Crystal  Symmetry  System  Method  Volume [Å³ per atom]  expt.
CdMg4S4Se  R3m, #160  -  DFT (PBEsol)  23.6  -
AlB2As2Sb  Imm2  -  PET-OMAD-S (machine-learned potential)  17.6  -
tetragonal strontium hafnate  I4/mcm, #140  (110) plane strained biaxially by +0.75%  optB88-vdW  13.9  -
CaZrGeO5  C2/c, #15  (001) plane strained biaxially by -0.8%  r²SCAN+SOC  13.3  -
CuCd2AlS4  I-4, #82  -  DFT (PBEsol)  21.1  -
AgAlSiSe4  I-4  +1% uniaxial strain along [001]  DFT (PBEsol)  23.8  -
LiCu2BiS4  I-42m, #121  -  HSE12  21.0  -
Ti2IrSi2  Immm  -  optB88-vdW  14.9  -
Ge2N2O  Cmc21, #36  -1% axial strain in the [010] direction  DFT (r2SCAN)  13.7  unstrained Ge2N2O (Cmc21): volume 13.68 Å³/atom (diffraction)
SnSi5  P3m1, #156  -  DFT (PBEsol)  22.2  -
ordered Mg0.75Zn0.25O  P4/nmm, #129  (001) plane strained biaxially by -1.5%  PET-OMAD-S (machine-learned potential)  9.3  -
LaPdBi2  P4/nmm, #129  -  PET-OMat-S (machine-learned potential)  27.7  -